DFT results

Task: estimate the r²SCAN result for TlIn3Se4 (I422).
Answer: mean atomic volume 28.6 A^3/atom

Q: What does r²SCAN give for Li5NdCu2 (Cmcm, orthorhombic)?
A: The density is 3.27 g/cc, the E_compound − E_competing phases is 30 meV per atom and the DOS at the Fermi level is 0.52 per eV per atom.

Task: estimate the r²SCAN result for CaLa2Ni2 (R-3m, rhombohedral).
Answer: heat of formation -0.19 eV/atom

Task: estimate the r²SCAN result for Ag2MnTe2 (Cc, monoclinic).
Answer: density 6.47 g/cc and cohesion energy 2.97 eV/atom

Task: estimate the r2SCAN+rVV10 result for Li6Ca2N (P4/mmm, tetragonal).
Answer: net spin moment 0.00 μB per atom

Task: estimate the r²SCAN result for half-Heusler lithium zinc phosphide.
Answer: r2SCAN electronic dielectric constant 8.81

Task: estimate the r²SCAN result for BaCdAsF (P4/nmm).
Answer: density 6.08 g/cc, E_compound − E_competing phases -20 meV per atom and cohesion energy 3.81 eV/atom

Q: What does r²SCAN give for indium bismuthide (P4/nmm, tetragonal)?
A: The density is 8.50 g/cc, the cohesion energy is 2.37 eV/atom and the DOS at the Fermi level is 0.253 per eV per atom.

Q: What does r²SCAN give for MnAs (P4/nmm)?
A: The mean atomic volume is 21.8 A^3/atom.
In the lab, MnAs (Pnma) shows a volume of 16.73 Å³/atom (diffraction).

Q: What does r2SCAN+rVV10 give for KNaB2S4 (P-1, triclinic)?
A: The E_compound − E_competing phases is 67 meV per atom.

Q: What does r2SCAN+rVV10 give for K2NiF4-type Ca2GeO4 (I4/mmm)?
A: The net spin moment is 0.00 μB per atom.

Task: estimate the HSE result for LiMgAlF6 (P312, trigonal).
Answer: theoretical band gap 10.20 eV

Q: What does r²SCAN give for Sc2Th2Sn2O3 (I4/mmm)?
A: The density is 7.91 g/cc, the E_compound − E_competing phases is 79 meV per atom, the cohesion energy is 6.28 eV/atom and the DOS at the Fermi level is 0.06 per eV per atom.

Task: estimate the r²SCAN result for vanadium carbide (P63/mmc, hexagonal).
Answer: heat of formation -0.50 eV/atom
Experimentally, VC (NaCl type, Fm-3m) has a formation enthalpy of -101.7 kJ/mol (298 K).

Q: What does r²SCAN give for Ni2ZnAl2 (P-3m1)?
A: The B_0 is 141 GPa.

Task: estimate the r²SCAN result for CaZn2N2 (P-3m1).
Answer: r2SCAN electronic dielectric constant 7.01